First-principles data

O4Sc3 (space group Cmmm, orthorhombic) / r²SCAN / bulk modulus K 147 GPa
O6SbScSn (space group P42nm, tetragonal) / r²SCAN / bulk modulus K 202 GPa
KNaCa2W2Re2O16 (space group P2) / r²SCAN / bulk modulus K 49 GPa
MgAu2O4 (space group I41) / r²SCAN / bulk modulus K 115 GPa
CaInSi (space group P3m1, trigonal) / r²SCAN / bulk modulus K 49 GPa
Li2C6H2O4·2H2O (space group C2/m, monoclinic) / r²SCAN / bulk modulus K 36 GPa
rhombohedral KNbO3 / r²SCAN / bulk modulus K 125 GPa; vs experimental value: KNbO3 (Amm2): bulk modulus = 142 GPa (high-pressure X-ray diffraction)
Ca4FKNa4O16V4 (space group I-4, tetragonal) / r²SCAN / bulk modulus K 62 GPa
Bi2InMg2 (space group P-3m1, trigonal) / r²SCAN / bulk modulus K 36 GPa
As2Ni4Pa (space group P42/mnm, tetragonal) / r²SCAN / bulk modulus K 181 GPa
CrO5Si2 (space group Pnma, orthorhombic) / r²SCAN / bulk modulus K 12 GPa
C4N5Nb5Sc4 (space group I4mm, tetragonal) / r²SCAN / bulk modulus K 264 GPa